{"compound": "Pd3Pb", "space_group": "Pm-3m", "method": "PBEsol", "V/N [Å³ per atom]": 16.5, "observed": "volume = 16.16 Å³/atom (diffraction)"}